DFT results

r²SCAN+rVV10 predicts that AgC2N3 (P21/m) has a cell volume per atom of 13.4 A^3/atom. When AgC2N3 (Pnma) is measured, the volume is 14.53 Å³/atom (diffraction). r²SCAN+U predicts that Mg₂VO₃ (Fddd, #70) has a cell volume per atom of 9.6 A^3/atom. HSE06 gives BiScO3 (Pna21) a cell volume per atom of 13.5 A^3/atom. In the lab, BiScO3 (C2) shows a volume of 13.73 Å³/atom (diffraction). vdW-DF3-opt2 gives LuS₂ (P2₁/c, #14) a cell volume per atom of 18.8 A^3/atom. HSE06 gives BaLa₂Te₄ (Fd3̄m, #227) a cell volume per atom of 46.4 A^3/atom. r²SCANh predicts that MgAl₂O₄ (magnesium aluminate) (Imma, #74) has a cell volume per atom of 9.2 A^3/atom. In experiments on MgAl2O4 (Fd-3m), the volume is 9.45 Å³/atom (diffraction). r²SCAN+rVV10 gives Li₃SrNiBi₅ (P2₁/m, #11) a cell volume per atom of 25.1 A^3/atom. r²SCAN+rVV10 predicts that NdScTe6 (Pm) has a cell volume per atom of 32.2 A^3/atom.